First-principles data

When SiC3 (P-4m2) is calculated with PBE, the calculated band gap is 1.29 eV.

When Si2GeN4 (P21/m) is calculated with GLLB-SC, the calculated band gap is 5.72 eV.

When a sheet of ordered Sn0.5Ge0.5S (Pmc21) (layer count 4) is calculated with PBE0@PBE, the calculated band gap is 1.32 eV.

We ran HSE06@PBE on Hf3S3TeSe2 (P31m) and found that its calculated band gap is 0.95 eV.

We ran PBEsol on the MgO(001) surface (10.5 Å thick layer) and found that its calculated band gap is 3.66 eV. Measurements on bulk MgO (Fm-3m) find a band gap of 7.7 eV (direct, optical).

When Te-I is calculated with HSE06@PBE, the calculated band gap is 0.57 eV. When Te (P3121) is measured, the band gap is 0.34 eV (crystalline Te).

When Hf2BO (R-3m) is calculated with PBEsol, the calculated band gap is 0.00 eV.

When the (110) surface of zinc-blende SiGe (F-43m) (4.0 Å film, hydrogen-capped) is calculated with optB86b-vdW, the calculated band gap is 2.18 eV. As measured, Si0.5Ge0.5 (alloy, amorphous) has an optical gap of 1.45 eV (film, hydrogenated a-Si,Ge:H, about 50 at.% Ge, glow discharge, Tauc plot).

When the (11-20) surface of ScAuGe (P63mc) (8.6 Å film) is calculated with PBEsol (remark: doubtful: the gap is so narrow that the bands may be crossed or inverted), the calculated band gap is 0.08 eV.

When a (110) film of AgLi (roughly 13 Å in thickness, outermost Li sites occupied by Zr) is calculated with PBE, the calculated band gap is 0.00 eV.

When 4H-SiC (P63mc) is calculated with HSE06, the calculated band gap is 3.22 eV. Experimentally, SiC (P63mc) has a band gap of 3.26 eV (4H polytype).

We ran HSE06@PBE on α-cristobalite SiO2 (P41212) and found that its calculated band gap is 7.41 eV. Experiment gives SiO2 (amorphous, fused silica) a band gap of 8.9 eV.

When Ni3Ti3BSi2 (P-62m) is calculated with PBE, the calculated band gap is 0.00 eV.

When the ZnTe(110) surface (13.1 Å thick layer) is calculated with rSCAN, the calculated band gap is 2.00 eV. Measurements on bulk ZnTe (F-43m) find a band gap of 2.39 eV (2 K).

We ran HSE06@PBE on the In2CdSe4(101) surface (I-42m) (10.6 Å thick layer) and found that its calculated band gap is 1.78 eV. In the lab, bulk In2CdSe4 (α, P-42m) shows a band gap of 1.61 eV (83 K, indirect, photoconductivity).

We ran PBEsol on the GaIn2Sb3(11-20) surface (P3m1) (6.8 Å thick layer) (remark: doubtful: the gap is so narrow that the bands may be crossed or inverted) and found that its calculated band gap is 0.09 eV.